compound  space group  case  functional  remark  result  experiment
Hf2TaSSe5  Cm  freestanding sheet, layer count 1  HSE12s  doubtful  vacuum work function 5.0 eV  -
CdZnS2  I-4m2  -  r2SCAN meta-GGA  -  calculated largest gap near EF 1.876 eV; calculated HOMO-LUMO energy gap ΔEHL 1.876 eV  -
HfPtS3Se  Pm  freestanding sheet, layer count 1  rVV10  -  electron effective mass m* 0.39 m_0  -
BaMo3Te3  -  (0001)-oriented film, ca. 11 Å thick  DFT (PBEsol)  -  vacuum work function 3.3 eV  -
Sn3GeS4Se4  -  As substitutional on S (AsS) (site 3 of 4) in a sheet, sublattice concentration 1/12  DFT (PBEsol)  -  vacuum work function 5.9 eV  -
NiTeO  P4/nmm  -  DFT-LDA  -  electronic density of states near the Fermi level (within about 0.4 eV) 0.768 states/eV per atom  -
Hf3Ta2S3Se7  P3m1  As substitutional on S (AsS) (site 2 of 3), sublattice concentration 1/9  HSE06+D3(BJ)  doubtful: it includes the strain energy of another functional's geometry  energy of substitution 2.8 eV  -
chalcopyrite CuInSe2  I-42d  Be substitutional on Cu (BeCu), 25% Be substitution  HSE06 hybrid DFT  -  calculated largest gap near EF 0.456 eV; calculated HOMO-LUMO energy gap ΔEHL 0.000 eV  undoped CuInSe2 (chalcopyrite, I-42d): band gap 1.04 eV (single crystal, 300 K, spectroscopic ellipsometry)